DFT results

formula  symmetry  method  average volume per atom [Å^3/atom]  lab value
CO₂  Fm3̄m  DFT (LDA)  7.0  CO2 (Pa-3): volume = 14.82 Å³/atom (150 K, diffraction)